Simulation summary

| Crystal | Symmetry | Theory | Remark | Result | measured |
|---|---|---|---|---|---|
| delafossite CuGaO2 | R-3m, #166 | HSE06+D3 | the highest polar mode's | long-wavelength transverse optical (TO) phonon frequency 648 cm⁻¹ | - |
| KIn(TeO3)2 | Pnma, #62 | LAK | - | computed min. direct gap 3.54 eV | - |
| perovskite KZnF3 | - | revTPSS | - | computed electronic band gap 3.83 eV | - |
| filled skutterudite PrFe4P12 | - | PBE+U | in its own antiferromagnetic order; 4f moments left out | magnetization M 0.00 μ_B/atom | - |
| CeCu2Si2 | I4/mmm, #139 | B3LYP | - | a 4.173 Å; c-axis length 10.049 Å | a = 4.1, c = 9.924 Å (ThCr2Si2 type, powder, 300 K, X-ray diffraction) |
| alpha-BiB3O6 | C2 | PBE0 | - | static k value 7.9 | static permittivity = 12 (α, single crystal, 298 K, component eps11, constant stress) |
| ErFeO3 orthoferrite | - | revPBE | - | static k value 53.6 | - |
| CuV2S4 | Fd-3m, #227 | r2SCAN+D3 | - | spin magnetic moment μ_S on the copper atom 0.11 μB; spin magnetic moment μ_S on the vanadium atom 1.45 μB | - |
| BaSO4 | Pnma | vdW-DF-cx | - | single-crystal elastic constant C33 110 GPa; single-crystal elastic constant C44 6.4 GPa; single-crystal elastic constant C66 25.5 GPa | - |
| NiPS3 | C2/m, #12 | PBE0 | in its own antiferromagnetic order | magnetization M 0.00 μ_B/atom | - |
| dolomite CaMg(CO3)2 | R-3, #148 | revPBE | - | cell volume per atom 11.4 A^3/atom | volume = 10.67 Å³/atom (diffraction) |
| Tm2S3 | Ia-3, #206 | r2SCAN+rVV10 | 4f levels left out | computed min. direct gap 2.57 eV | - |
| ZnWO4 | P2/c, #13 | AM05 | - | shear modulus of a randomly oriented polycrystal 49.6 GPa; polycrystalline elastic modulus E 134 GPa; Poisson's ratio of a randomly oriented polycrystal 0.348; single-crystal elastic constant C11 224 GPa; single-crystal elastic constant C12 99.4 GPa; single-crystal elastic constant C13 116 GPa | - |
| Na2Mg(CO3)2 | R-3, #148 | B3LYP | - | shear modulus of a randomly oriented polycrystal 36.8 GPa; polycrystalline elastic modulus E 93.3 GPa; Poisson's ratio of a randomly oriented polycrystal 0.267; single-crystal elastic constant C11 174 GPa; single-crystal elastic constant C12 45.6 GPa; single-crystal elastic constant C13 24.0 GPa | - |
| TiAu2 | I4/mmm, #139 | PBE | - | cell volume per atom 17.2 A^3/atom | volume = 16.74 Å³/atom (diffraction) |
| Ba2ZnSi2O7 | C2/c | RPBE | - | formation energy -2.60 eV/atom | - |